First-principles data

Compound & Space group & System & Functional & Remark & Result & experiment \\
\hline
Li2AgSn2 & - & (001) film, about 10 Å thick (on the ordered crystal's own axes) & DFT (PBE) & - & calculated VBM–CBM gap 0.0 eV & - \\
(10-10)-oriented hexagonal CdTe surface & - & 12.1 Å thick & PW91 & - & E_vac − E_CBM 4.1 eV & CdTe (cubic, F-43m): electron affinity 4.28 eV \\
(110)-oriented orthorhombic ordered CsAuBr1.5Cl1.5 surface & #42 & 12.0 Å thick & PET-OMAD-S (machine-learned potential) & - & surface energy per unit area 0.1 J m⁻² & - \\
monoclinic ordered PbHf0.2Ti0.8O3 & #8 & neutral titanium vacancy (V(Ti)) (site 2 of 4), cell size N_atoms = 25 & DFT (r2SCAN) & - & average nearest-neighbor outward relaxation at the defect site 0.273 angstrom; largest displacement magnitude among host-lattice atoms 1.309 angstrom & - \\
cotunnite (PbCl2) & #62 & indium at the lead position (In(Pb)), 1 out of 8 & DFT (PBEsol) & - & a-axis lattice constant 7.594 angstrom; cell parameter along the b axis 4.444 angstrom; length of lattice vector c 9.015 angstrom; mean distance between the dopant and its 7 nearest neighbours 2.882 angstrom; change in average atomic volume -0.802 % & - \\
CdI2-type TiTe2 & - & isolated sheet, 2L & PBEsol+D3(BJ)-ATM & - & WF 4.8 eV & TiTe2 (1T-CdI2 type, P-3m1): work function 5.5 eV ((001) face, very-low-energy electron diffraction) \\
hexagonal NbSe2 & #194 & - & rSCAN & doubtful: it includes the strain energy of another functional's geometry & heat of formation -1.0 eV/atom & - \\
(110)-oriented L10 PdAu surface & - & 12.0 Å thick & DFT (PBEsol) & - & surface energy per unit area 1.6 J m⁻² & - \\
tetragonal ThNi2Ge2 & #139 & antimony at the germanium position (Sb(Ge)), +0.75% biaxial strain in the (001) plane (indexed on the ordered cell), 25% Sb doping & DFT (r2SCAN) & - & average DOS within approximately ±0.4 eV of the Fermi level 0.487 states/eV per atom & - \\
GeSi2 & P3m1 & As substituting for Si (next to 4 Si), 1 in 16 & DFT (PBEsol) & doubtful: the moment doesn't fit the electron count, so bands are partly filled on this k-mesh & total magnetization of the cell 0.555 μ_B; maximum spin magnetic moment on a single atom 0.029 μ_B & - \\
δ-WC & - & boron at the carbon position (B(C)), 1-in-18 doping, with -3% equibiaxial strain parallel to (0001) & DFT (PBE) & - & average DOS within approximately ±0.4 eV of the Fermi level 0.189 states/eV per atom & - \\
SnSb2Te4 & R-3m & - & HSEsol & - & calculated VBM–CBM gap 0.2 eV & - \\
hexagonal WS2 & #194 & isolated sheet, 2L & r²SCAN+rVV10 & - & calculated VBM–CBM gap 1.5 eV & WS2 (monolayer, P63/mmc): band gap 2.5 eV (monolayer, film, scanning tunnelling spectroscopy) \\
GaSe & - & isolated sheet & hybrid DFT (HSE06) & - & E_vac − E_CBM 3.2 eV & - \\
trigonal ordered Ga0.5Al0.5N & #156 & - & PBE0 & - & calculated largest Eg near the Fermi energy 4.456 eV; calculated electronic gap between occupied and empty levels 4.456 eV & - \\
(11-20)-oriented 2H-LiNbS2 surface & #194 & 6.7 Å thick & DFT (PBE) & - & average nearest-neighbor distance 2.428 angstrom; slab thickness d between the centres of the outermost atoms 5.307 angstrom; shortest nearest-neighbor distance 2.380 angstrom & - \\